Computed values

[PBE0@PBE] Al2TeSe, sheet: calculated band gap = 2.85 eV
[HSE06 hybrid DFT] ScIn2Al3Mg3O12 in Cm: calculated band gap = 4.77 eV
[DFT-LDA] matlockite (PbFCl) in P4/nmm, No. 129, (100) facet, 10.2 Å thick layer: calculated band gap = 3.32 eV [expt.: bulk PbFCl (P4/nmm): band gap 5.2 eV (single crystal, reflection spectroscopy)]
[HSE06@PBE] ordered Al0.5Ga0.5As(010) slab in Cm, No. 8, 4.0 Å thick layer: calculated band gap = 2.62 eV
[HSE06@PBE] SnGeCSiO8 in Imm2, No. 44: calculated band gap = 3.85 eV
[HSE06 hybrid DFT] ordered Mg0.5Zn0.5Se(10-10) slab in P63mc, No. 186, 10.6 Å thick layer: calculated band gap = 2.50 eV
[DFT-LDA] HfW in Pm-3m: calculated band gap = 0.00 eV
[DFT (PBE)] CoP, film, in (100) orientation,, approx. thickness 8 Å, B instead of the outermost P: calculated band gap = 0.00 eV
[DFT-LDA] MgO, film, in (10-10) orientation,, approx. thickness 14 Å, Cd instead of the outermost Mg: calculated band gap = 1.43 eV
[HSE06 hybrid DFT] ordered Hf0.75Zr0.25O2 in P1, No. 1: calculated band gap = 5.45 eV
[DFT (PBEsol)] CsPbBr2Cl in P4/mmm: calculated band gap = 1.41 eV [expt.: CsPbBr2Cl (alloy, Pnma): band gap 2.59 eV]
[HSE06 hybrid DFT] ordered ZnS0.5Se0.5 in R3m, No. 160: calculated band gap = 2.71 eV
[PBE+D3(BJ)] cubic Na3PS4(001) slab, 13.8 Å thick layer: calculated band gap = 2.44 eV [expt.: bulk Na3PS4 (P-421c): band gap 4.05 eV (powder, UV-vis diffuse reflectance)]
[HSE06@PBE] MgBeO2(11-20) slab in P3m1, No. 156, 13.5 Å thick layer: calculated band gap = 5.00 eV
[rSCAN] Mg3Au(0001) slab in P63/mmc, No. 194, 17.1 Å thick layer: calculated band gap = 0.00 eV
[HSE06@PBE] SnGe2SiO8 in C2: calculated band gap = 4.81 eV